{"formula": "theta-copper dialuminide", "sg": "I4/mcm, No. 140", "xc": "revPBE", "cell volume per atom [Å3/atom]": 15.2, "observed": "volume 14.96 Å³/atom (diffraction)"}
{"formula": "iridarsenite (IrAs2)", "sg": "P21/c", "xc": "DFT (PBE)", "ΔE_f [eV per atom]": -0.47}